Computed values

WC-type NbN, ε<sub>biax</sub> = -3% in the (0001) plane
functional: RPBE
theoretical VBM–CBM gap: 0.00 eV
experiment: unstrained NbN (δ, cubic, Fm-3m): band gap = 0 eV (a metal, no gap)

monoclinic NbYO<sub>4</sub> [P2<sub>1</sub>]
functional: PBEsol
theoretical VBM–CBM gap: 2.61 eV
experiment: NbYO4 (C2/c): optical gap = 4.3 eV (luminescence excitation spectrum)

CsNiCl3 [P63/mmc]
functional: r2SCAN
theoretical VBM–CBM gap: 2.19 eV
experiment: optical gap = 3.51 eV (powder, diffuse reflectance)

sylvite (KCl), ε<sub>biax</sub> = -2.4% in the (001) plane
functional: GW (G₀W₀@PBE)
theoretical VBM–CBM gap: 7.97 eV
experiment: unstrained KCl (Fm-3m): band gap = 8.7 eV

rhombohedral BiMnSc<sub>2</sub>O<sub>6</sub> [R3]
functional: PBEsol
theoretical VBM–CBM gap: 0.00 eV

cubic Ca<sub>6</sub>N<sub>2</sub>SbAs [Fm-3m], (110)-plane biaxial strain: +2.4%, cell clamped out of plane
functional: PBE
theoretical VBM–CBM gap: 0.55 eV

hexagonal SnSe [P6<sub>3</sub>/mmc]
functional: RPBE
theoretical VBM–CBM gap: 0.00 eV
experiment: SnSe (orthorhombic distorted rock salt): band gap = 0.9 eV (300 K, indirect)

cubic SnAl<sub>2</sub>PbO<sub>6</sub> [Fm-3m], keeping the PbV<sub>2</sub>SnO<sub>6</sub> lattice
functional: r2SCAN+rVV10
theoretical VBM–CBM gap: 0.00 eV

LaNdSe<sub>6</sub>, 2D slab
functional: HSE06
theoretical VBM–CBM gap: 0.00 eV

Mg3Cu5S7Se [P3m1]
functional: PBEsol
theoretical VBM–CBM gap: 0.00 eV

KBiHf2O6 [Amm2]
functional: HSE06@PBE
theoretical VBM–CBM gap: 5.08 eV

hexagonal ZnGeN<sub>2</sub> [P-6m2]
functional: PBEsol+D3(BJ)
theoretical VBM–CBM gap: 0.00 eV
experiment: ZnGeN2 (Pna21): band gap = 3.4 eV (vapor-liquid-solid grown, photoluminescence)